| compound | space group | system | method | calculated VBM–CBM gap [eV] | experiment |
|---|---|---|---|---|---|
| HfPtSe2Te2 | Pm | -4.5% biaxial strain in the (100) plane | PBE+D3(BJ) | 0.00 | - |
| ordered Hf0.75Zr0.25O2 | P-4m2, no. 115 | - | DFT (LDA) | 4.30 | - |
| HfZr2TiO8 | Cmm2, no. 35 | -4.5% (001) biaxial strain | hybrid DFT (HSE06) | 4.48 | - |
| ordered Sn0.2Si0.8C | P3m1, no. 156 | under biaxial strain of +1.5% in the (0001) plane, other dimensions fixed | HSE06@PBE | 1.86 | - |
| perovskite CsCdF3 | - | - | HSE06@PBE | 5.22 | - |
| natrite (Na2CO3) | - | +1% strain applied along the [001] axis | HSE06@PBE | 5.86 | - |
| Al3PAsSb | Imm2 | - | HSE03 | 1.64 | - |
| Mn2RhGa | P4/mmm, no. 123 | - | DFT-PBEsol | 0.00 | - |
| cubic BaTiO3 | - | uniaxial [110] strain of +1%, laterally clamped | PBE0 | 3.82 | unstrained BaTiO3 (Pm-3m): band gap = 3.41 eV (thermal gap from high-temperature equilibrium conductivity (above 600 C), conductivity minimum vs PO2) |
| WNbO4 | Pmmm, no. 47 | - | DFT (r2SCAN) | 0.00 | - |
| Al4GeSiS10 | Pmn2_1, no. 31 | under biaxial strain of +1.6% in the (001) plane, other dimensions fixed | HSE06@PBE | 2.81 | - |
| ZrCrN2 | P4/mmm, no. 123 | cell parameters taken from ZrTiN2 | DFT-PBE | 0.00 | - |
| SrCaZr2O6 | Cmmm, no. 65 | - | hybrid DFT (HSE06) | 4.81 | - |
| Pb2ZnSTe2 | P3m1 | - | DFT (r2SCAN) | 1.14 | - |
| greenockite (CdS) | - | - | DFT-PBE | 1.10 | band gap = 2.4 eV (greenockite) |
| PbZnS2 | P3m1 | - | HSE06@PBE | 1.57 | - |
| InAl2As3 | P3m1, no. 156 | - | DFT-PBEsol | 0.81 | - |
| Li2H2OS | Pm | - | PBEsol+U | 3.04 | - |
| SnWS3Se | P3m1, no. 156 | - | PBE+D3(BJ) | 0.00 | - |
| Ga2SeS | Pmn21 | - | HSE06@PBE | 1.99 | - |
| HfV2C2Si | P3m1 | -1.2% biaxial strain in the (0001) plane | AM05 | 0.00 | - |
| cubic perovskite RbNbO3 | - | - | GW (G0W0 from PBE) | 2.09 | - |
| In3GaTeSe3 | P3m1, no. 156 | - | GW (G0W0 from PBE) | 0.53 | - |
| orthorhombic LaScO3 | Pnma, no. 62 | -2% (001) biaxial strain | HSEsol | 5.75 | unstrained LaScO3 (Pnma): band gap = 6.0 eV (onset of optical conductivity) |